Simulation summary

With GGA-PBEsol, we obtain for Pt7Mn [I4/mmm, No. 139] (+2.25% uniaxial strain along [001]) a volume of 14.9 Å³/atom. With rev-vdW-DF2, we obtain for MoRu3Ni2 [Amm2] (-2% uniaxial strain along [100]) a volume of 13.0 Å³/atom. Calculations on ordered In0.25Al0.5Ga0.25P0.75Sb0.25 [Ima2, No. 46] with HSE yield a volume of 23.7 Å³/atom. With PET-OMAD-S (machine-learned potential), we obtain for Ag3Na3As2 [R-3m, No. 166] a volume of 22.6 Å³/atom. Calculations on Cd2CuV [P4/mmm, No. 123] with PET-OMat-S (machine-learned potential) (remark: not the ground state) yield a volume of 17.5 Å³/atom. With r²SCAN, we obtain for Nb2Zr2Ge3 [C2/m, No. 12] (+2.25% biaxial strain in the (001) plane) a volume of 19.1 Å³/atom. Calculations on Pb [Im-3m] (+1% uniaxial strain along [001]) with LDA yield a volume of 28.9 Å³/atom. Experimentally, unstrained Pb (Fm-3m) has a volume of 30.33 Å³/atom (diffraction). Calculations on CSi7 [P-4m2, No. 115] (-3% uniaxial strain along [110]) with GGA-PBEsol yield a volume of 17.0 Å³/atom. With GGA-PBEsol, we obtain for BaCdO2 [P3121] a volume of 19.3 Å³/atom. Measurements on BaCdO2 (Pnma) find a volume of 16.86 Å³/atom (diffraction). Calculations on chalcopyrite InAgTe2 with GGA-PBEsol yield a volume of 33.0 Å³/atom. Experimentally, it has a volume of 33.02 Å³/atom (diffraction). Calculations on Ag5Ni2RuTi2 [P4/mmm, No. 123] with GGA-PBEsol yield a volume of 14.8 Å³/atom. With r²SCAN, we obtain for Co4TaSc3 [P4/mmm, No. 123] a volume of 14.9 Å³/atom.